Simulation summary

UPb (#141)
functional: GGA-PBEsol
magnetic moment: 1.38 μB per atom

C4H20Al4Cl2P2O6 (P-1)
functional: SCAN
me*: 1.48 mₑ

CaPbP2O8 (#15), at the lattice parameters of CaGeP2O8
functional: HSE06
computed Eg: 3.87 eV

Cd3BeSSe3 (P3m1)
functional: r²SCAN
hole effective mass (harmonic mean over directions): 0.345 mₑ
C11: -3.45 GPa
C12: 114.0 GPa
C13: 42.82 GPa
C33: 121.1 GPa

Fe7Co2 (#164), +1.5% (0001) biaxial strain
functional: GGA-PBEsol
cell volume per atom: 11.2 Å³ per atom

NbMo2CrN2 (#99), +1% (001) biaxial strain
functional: GGA-PBEsol
lattice parameter a: 3.064 Å
unit-cell edge length c: 7.513 Å
mass density: 8.590 g/cm^3
mean nearest-neighbor separation: 2.065 Å
d_min(N–first shell): 1.984 Å
longest N–X distance (X = first-shell neighbor): 2.177 Å

Rb2CrCl2Br2 (#139), FM ordering
functional: HSE06
magnetic moment: 0.57 μB per atom

MoSn2S4Se2 (C2/m), +2% biaxial strain in the (001) plane
functional: r²SCAN+rVV10
magnetic moment: 0.22 μB per atom

Ag2Sn5 (C2/m)
functional: HSE06
remark: doubtful: it includes the strain energy of another functional's geometry
ΔHf: 0.14 eV/atom

SnGeAs2 (I-42d)
functional: GGA-PBEsol
computed Eg: 0.00 eV

hcp Co (#194), uniaxial [1-100] strain of -0.8%
functional: MEAM (force field)
strain energy per atom: 0.547 meV atom⁻¹
σ (uniaxial, tension positive): -1.992 GPa

RbCrI3 (C2/m)
functional: r²SCAN
largest local magnetic moment (spin contribution): 3.834 μ_B

Hf2FeSi (#38)
functional: MACE-MPA-0 (machine-learned potential)
incompressibility: 141 GPa

cubic K2IrBr6
functional: HSE06
remark: doubtful: it includes the strain energy of another functional's geometry
ΔHf: -1.06 eV/atom

ordered Rb0.5K0.5P3 (#125)
functional: r²SCAN
remark: doubtful
me*: 0.65 mₑ

Mo2VSe2Te4 (#156), +2% (0001) biaxial strain
functional: r²SCAN+SOC
magnetic moment: 0.13 μB per atom

Nb8Ta3AlMo4 (#221)
functional: BEEF-vdW
cell volume per atom: 17.5 Å³ per atom

CdSc2SnO6 (R3), on the lattice of MgSc2SnO6
functional: HSE06
computed Eg: 4.64 eV

CsOsF6 (R-3m), +0.5% uniaxial strain along [1-100]
functional: rVV10
magnetic moment: 0.38 μB per atom

Yb2H3Br (P-3m1)
functional: r²SCAN
remark: without LO-TO splitting
maximum zone-center phonon frequency (no LO-TO splitting): 1177 cm-1

MgCd4Zn3Se8 (P3m1)
functional: CAM-B3LYP
computed Eg: 4.28 eV

CaCuO2 (Cmmm), +3% biaxial strain in the (010) plane, other dimensions held
functional: LDA
computed Eg: 0.00 eV
experiment: unstrained CaCuO2 (P4/mmm): band gap = 1.5 eV

tetradymite-type Bi2Te2Se, uniaxial [11-20] strain of +1.5%
functional: PBE0
computed minimum direct energy gap: 1.081 eV
experiment: unstrained Bi2Te2Se (kawazulite, rhombohedral tetradymite-type, R-3m): band gap = 0.3 eV (single crystal, 295 K, infrared reflectance with Kramers-Kronig analysis)

Pb2CGe (#160), uniaxial [0001] strain of +0.75%
functional: WC
computed Eg: 0.00 eV